{"compound": "AlSb", "space_group": "Cmcm", "system": "+3% uniaxial strain along [010]", "measured": "unstrained AlSb (F-43m): volume 28.86 Å³/atom (diffraction)", "method": "revPBE", "volume [Å³ per atom]": 25.5}
{"compound": "trigonal AlBNP", "space_group": "#156", "system": "under biaxial strain of +2% in the (0001) plane", "method": "LDA", "volume [Å³ per atom]": 11.5}
{"compound": "monoclinic ZrWC", "space_group": "#6", "method": "PET-MAD-S 1.6 (machine-learned potential)", "volume [Å³ per atom]": 13.3}
{"compound": "rhombohedral AuAlO₂", "space_group": "#166", "method": "PBEsol+U+D3", "volume [Å³ per atom]": 11.0}
{"compound": "monoclinic Hf₂ZrTiSi₄", "space_group": "#6", "system": "under biaxial strain of +4.5% in the (001) plane", "method": "PET-MAD-S 1.6 (machine-learned potential)", "volume [Å³ per atom]": 17.5}
{"compound": "orthorhombic YScO₃", "space_group": "#74", "method": "r2SCAN", "volume [Å³ per atom]": 12.6}
{"compound": "cubic CuTe", "space_group": "#225", "measured": "CuTe (Pmmn): volume 21.37 Å³/atom (diffraction)", "method": "rev-vdW-DF2", "volume [Å³ per atom]": 20.4}
{"compound": "tetragonal TaWO₄", "space_group": "#113", "system": "-1.5% uniaxial strain parallel to [100]", "method": "PBEsol", "volume [Å³ per atom]": 11.4}
{"compound": "tetragonal Pb₂ZrTiO₆", "space_group": "#107", "method": "MACE-MPA-0+D3(BJ) (machine-learned potential)", "volume [Å³ per atom]": 13.7}
{"compound": "rhombohedral Hg₂Zn₅S₆Te", "space_group": "#160", "system": "under biaxial strain of +1% in the (0001) plane", "method": "r²SCAN+D3(BJ)", "volume [Å³ per atom]": 22.5}
{"compound": "Eu2MgWO6", "space_group": "Fm-3m", "method": "PBE+U", "volume [Å³ per atom]": 12.9}
{"compound": "InAlPAs", "space_group": "P3m1", "method": "MACE-MPA-0 (machine-learned potential)", "volume [Å³ per atom]": 24.8}